Simulation summary

## Cd1 Ga4 Mg1 O8 [F-43m], (001) plane strained biaxially by +1%
DFT-PBE results
density: 5.609 g/cm³
mean distance to the nearest neighbour: 2.029 Å
shortest distance from Mg to its first shell of neighbours: 2.044 Å
longest distance from Mg to its first shell of neighbours: 2.044 Å
strain normal to the (001) plane: -1.314 %

## Se1 Sn1 Te1, sheet
DFT-HSE06 results
remark: doubtful: this k-mesh is coarse for a metal
work function: 5.34 eV

## MgZn2S3 [P3m1]
DFT-PBEsol results
hole mass (harmonic mean over directions): 0.436 m_e

## N2 Sc1 Y1 [P3m1]
MACE-MPA-0 (machine-learned potential) results
shear modulus (Hill average): 141.6 GPa
Young's modulus (Hill average): 338.6 GPa
elastic constant C11: 373.4 GPa
elastic constant C12: 94.27 GPa
elastic constant C13: 87.07 GPa
elastic constant C33: 385.6 GPa

## F6 K2 Mg1 Pt1 [I4/mmm], at 5 GPa
B3LYP results
computed band gap: 4.14 eV

## Al2 La1 O6 Y1 [P-3m1]
DFT-PBEsol results
remark: doubtful: it includes the strain energy of another functional's geometry
energy of formation: -3.19 eV/atom

## Li1 Mo1 Ta2 [Fm-3m]
DFT-PBE results
volume: 16.4 Å³/atom

## As3 Nb2 P5 W2 [Cm], +2% [010] uniaxial strain
DFT-PBEsol results
energy relative to the unstrained cell: 4.382 meV/atom
uniaxial stress, positive in tension: 4.164 GPa

## T2-MgAl₂C₂
DFT-PBEsol results
mean electron mass: 0.36 m_e

## Ag3 I4 Na1 [P-43m], (001) in-plane biaxial strain of +1.5%, no out-of-plane cell relaxation
DFT-PBEsol results
mean electron mass: 0.21 m_e

## Cd4 Mg1 O5 [R3m]
DFT-r2SCAN results
hole mass (harmonic mean over directions): 0.342 m_e

## Au2 In2 O3 S3 [C2]
DFT-PBEsol results
computed smallest direct gap: 0.878 eV

## Hf1 N4 W3 [Cmmm]
SevenNet-0 (machine-learned potential) results
volume: 10.5 Å³/atom

## C2 Si1 Ta1 [P6₃mc]
SCAN results
remark: doubtful: it includes the strain energy of another functional's geometry
energy of formation: 0.04 eV/atom

## Al1 As1 B1 Sb1 [R3m]
PBE+D3 results
volume: 21.0 Å³/atom

## NbAl5 [P6322], -1.6% uniaxial strain along [0001]
DFT-PBE results
mean transverse strain: 0.613 %

## As1 Te1 [Fm-3m], (001) in-plane biaxial strain of +1%, no out-of-plane cell relaxation
DFT-PBE results
density of states within about 0.2 eV of the Fermi level: 0.534 states/eV per atom
mean Fermi velocity: 14.82 10⁵ m/s

## silicon-III
DFT-PBEsol results
volume: 18.0 Å³/atom
observed: volume = 18.26 Å³/atom (diffraction)

## gallium(III) arsenide, +2% strain along the [111] axis, no transverse cell relaxation
GFN1-xTB (tight binding) results
lowest optical phonon at the zone centre (negative if imaginary): 199.7 cm⁻¹

## Ge1 Ru1 V1 [Ima2]
DFT-PBE results
energy of formation: -0.26 eV/atom

## Hf2ZrTiO8 [P-42m], +1.5% uniaxial strain along [100]
PBEsol0 results
computed band gap: 5.82 eV

## Br1 F1 Li1 Rb1 [R3m]
r²SCAN+D4 results
computed band gap: 4.86 eV

## rhodochrosite (manganese(II) carbonate) [R-3c]
DFT-PBE results
transverse speed of sound in a polycrystal: 3.361 km/s
elastic Debye temperature: 511.2 K

## Sn3GeO8 [Immm]
DFT-PBEsol results
computed band gap: 0.89 eV

## Mn4 Si2 Zr1 [P4₂/mnm]
DFT-PBE results
net moment: 0.00 μB/atom

## Nb1 Ti1 [Cmmm]
DFT-PBE results
lattice constant a: 3.262 Å
lattice constant b: 4.630 Å
lattice constant c: 4.641 Å
density: 6.669 g/cm³
mean distance to the nearest neighbour: 2.832 Å
shortest distance from Ti to its first shell of neighbours: 2.832 Å

## Cd1 Mg1 S1 Se1 [P3m1]
SCAN results
computed band gap: 1.80 eV

## Mo2 Se1 Te3 [P3m1], -1% [0001] uniaxial strain
rVV10 results
energy relative to the unstrained cell: 0.405 meV/atom
uniaxial stress, positive in tension: -0.530 GPa

## NaYSeTe [R3m]
PET-MAD-S 1.6 (machine-learned potential) results
bulk modulus: 34 GPa

## Hf1 O4 V1 [Pmc2₁]
HSE03 results
largest spin moment on one atom: 1.034 μB

## Sn3SSeTe [P3m1]
PET-OMat-S (machine-learned potential) results
remark: without LO-TO splitting
top optical phonon: 182 cm-1

## titanium(IV) sulfide [P-3m1], lattice parameters set to HfS₂ values
DFT (LDA) results
shear modulus (Hill average): 19.74 GPa
Young's modulus (Hill average): 41.67 GPa
elastic constant C11: 100.2 GPa
elastic constant C12: 8.42 GPa
elastic constant C13: -3.90 GPa
elastic constant C33: 10.49 GPa